DFT results

Task: estimate the MACE-MPA-0 (machine-learned potential) result for ordered Cs0.5Na2.5As (Immm).
Answer: atomic volume 34 A^3/atom

Task: estimate the rev-vdW-DF2 result for ZnCd2Sn3O6 (P4mm) (at 6 GPa).
Answer: atomic volume 15 A^3/atom

Q: What does PET-MAD-S 1.6+D3(BJ) (machine-learned potential) give for C8H10N2O6 (P1) (uniaxially strained by +1.2% along [100])?
A: The atomic volume is 9 A^3/atom.
When unstrained C8H10N2O6 (P1) is measured, the volume is 9.63 Å³/atom (293 K, diffraction).

Q: What does PET-MAD-S 1.6 (machine-learned potential) give for Nb3V2W3 (Immm)?
A: The atomic volume is 16 A^3/atom.